Calculated properties

anatase TiO2 by derived from G₀W₀@r2SCAN => bandgap calculated with G0W0 3.73 eV; vs measured: band gap 3.2 eV (anatase)
AlOCl (Pca21) by derived from G₀W₀@r2SCAN => bandgap calculated with G0W0 7.66 eV
RbTiIO6 (P312) by derived from G₀W₀@r2SCAN => bandgap calculated with G0W0 4.50 eV
Sn2TeSe (P21/m), gap: G0W0, wavelength: 1064, thickness: 500 by derived from G₀W₀@r2SCAN => bandgap calculated with G0W0 0.43 eV
NaReP2 (P63/mmc) by derived from G₀W₀@r2SCAN => bandgap calculated with G0W0 1.38 eV
YP5 (P21/m) by derived from G₀W₀@r2SCAN => bandgap calculated with G0W0 0.77 eV